First-principles data

YHfNi2 in P4/mmm; revTPSS; calculated band gap: 0.00 eV
tetragonal cobalt distannide (CoSn$_{2}$) in I4/mcm, -0.75% uniaxial strain parallel to [001]; PBEsol; density of states within about 0.2 eV of the Fermi level: 0.478 states/eV per atom; energy relative to the unstrained cell: 0.520 meV/atom; uniaxial stress, positive in tension: -1.423 GPa
CoCu7 in P-6m2, on the lattice of Cu7Ag; r2SCAN; density of states within about 0.2 eV of the Fermi level: 0.447 states/eV per atom; spin polarisation near the Fermi level: -20.11 %; largest spin moment on one atom: 1.915 μB
rhombohedral Zn$_{3}$MgSe$_{3}$Te in R3m; PBEsol; mean electron effective mass: 0.11 electron masses
orthorhombic Hg$_{5}$FeZr$_{6}$ in Immm; PET-OMat-S (machine-learned potential); formation energy: -0.13 eV per atom
monoclinic TiRuBi$_{2}$O$_{6}$ in C2/m; PBEsol; mean distance from the Ti site to its 6 nearest neighbours: 1.971 Å
cubic PtPdV$_{6}$ in Pm$\bar{3}$; OFR2; volume: 13.5 Å³ per atom
Sr3Mg2Cu2As4 in P-3m1; PET-OMat-S+D3(BJ) (machine-learned potential); shear modulus (Hill average): 42.04 GPa; Young's modulus (Hill average): 101.3 GPa; elastic constant C11: 125.2 GPa; elastic constant C12: 33.95 GPa; elastic constant C13: 28.85 GPa; elastic constant C33: 88.27 GPa
orthorhombic Co$_{4}$Ir$_{2}$MoTa in Cmmm; PBEsol; formation energy: -0.25 eV per atom
triclinic GaBi$_{2}$SbTe$_{6}$ in P1; HSE06 (remark: doubtful: it includes the strain energy of another functional's geometry); formation energy: -0.22 eV per atom
trigonal Al$_{5}$GaAs$_{4}$Sb$_{2}$ in P3m1; r2SCAN (remark: doubtful: the gap is so narrow that the bands may be inverted); mean electron effective mass: 0.11 electron masses
monoclinic CoFe$_{5}$MnGe in P2/m, (100) in-plane biaxial strain of +3%, no out-of-plane cell relaxation; HSE06; calculated band gap: 0.00 eV
orthorhombic In$_{2}$BaB$_{2}$O$_{7}$ in Cmcm; HSE06; volume: 14.3 Å³ per atom
tetragonal Pb$_{3}$SnZn$_{2}$Rh$_{8}$Fe$_{2}$ in I4/mmm, +1.6% uniaxial strain parallel to [001]; PBEsol+DMFT; largest lasting moment of a d shell in the paramagnet: 2.858 μB; largest instantaneous moment of a d shell: 2.979 μB
cubic ZnPd$_{2}$Mg in Fm$\bar{3}$m; PBEsol; density of states within about 0.2 eV of the Fermi level: 0.429 states/eV per atom; mean Fermi velocity: 6.935 10⁵ m/s
orthorhombic Ni$_{2}$PdRuB$_{2}$ in Fmm2, biaxial ε$_{∥}$ = -2.4%, (010) plane; WC (remark: doubtful: the average over energy may be far from the value at the Fermi level itself, and can even change the other way); density of states within about 0.2 eV of the Fermi level: 0.435 states/eV per atom
orthorhombic GaCuZn$_{2}$Se$_{4}$ in Amm2; r2SCAN; reflectance at 589 nm: 24.22 %; refractive index at 589 nm: 2.869; extinction coefficient at 589 nm: 0.416; refractive index at 193 nm: 2.356; extinction coefficient at 193 nm: 2.218
orthorhombic Cu$_{3}$Mo$_{4}$ in Fmmm; PBEsol; bulk modulus: 228 GPa
orthorhombic silver antimony sulfide (AgSbS$_{2}$) in Pnma, external pressure of 3 GPa; GLLB-SC; calculated smallest direct gap: 2.607 eV [observed: AgSbS2 (miargyrite, monoclinic, Cc) at ambient pressure: band gap = 1.72 eV (powder, diffuse reflectance spectroscopy)]
chalcostibite CuSbS2 in Pnma; r2SCAN+D3(BJ); median energy of the optical transitions: 3.344 eV
Ba4AgAu2Bi in R3m, R3m order with 25% unlike pairs; HSE06 (remark: doubtful: it includes the strain energy of another functional's geometry); formation energy: -0.68 eV per atom
orthorhombic ZnEu in Pnma; HSE12s; volume: 31.6 Å³ per atom [observed: ZnEu (Pm-3m): volume = 27.61 Å³/atom (diffraction)]
trigonal WVSi$_{2}$C$_{4}$ in P3m1; WC; density of states within about 0.2 eV of the Fermi level: 0.337 states/eV per atom
orthorhombic MoV$_{2}$O$_{8}$ in Cmm2, +0.75% uniaxial strain parallel to [100]; HSE06; calculated smallest direct gap: 2.529 eV
tialite (aluminum titanate); SevenNet-0 (machine-learned potential); volume: 10.5 Å³ per atom
tetragonal NbTlAg$_{2}$O$_{4}$ in I$\bar{4}$2m; PBEsol (remark: without LO-TO splitting); highest zone-center phonon frequency: 765 cm⁻¹
Zr2N2Te in Immm, +3% biaxial strain in the (001) plane; r2SCAN; volume: 20.4 Å³ per atom
Mn4SnC2As in P-6m2; PBEsol (remark: not the ground state); net magnetic moment: 0.83 μB per atom
C10H6Te2 in P-1, -2.4% biaxial strain in the (001) plane; r2SCAN+D3(BJ); volume: 12.1 Å³ per atom [observed: unstrained C10H6Te2 (P-1): volume = 13.11 Å³/atom (298 K, diffraction)]
monoclinic C$_{6}$Cl$_{4}$Te$_{6}$Ru$_{2}$ in C2/m, external pressure of 2 GPa; r2SCAN+rVV10; volume: 26.6 Å³ per atom
trigonal Pt$_{2}$CeMgP$_{2}$ in P$\bar{3}$m1; PET-OMat-S (machine-learned potential); formation energy: -1.04 eV per atom
monoclinic CrW$_{4}$NbTiTa in Cm; r2SCAN; lattice constant a: 7.792 Å; lattice constant b: 4.492 Å; lattice constant c: 7.692 Å; density: 14.53 g/cm³; mean distance to the nearest neighbour: 2.641 Å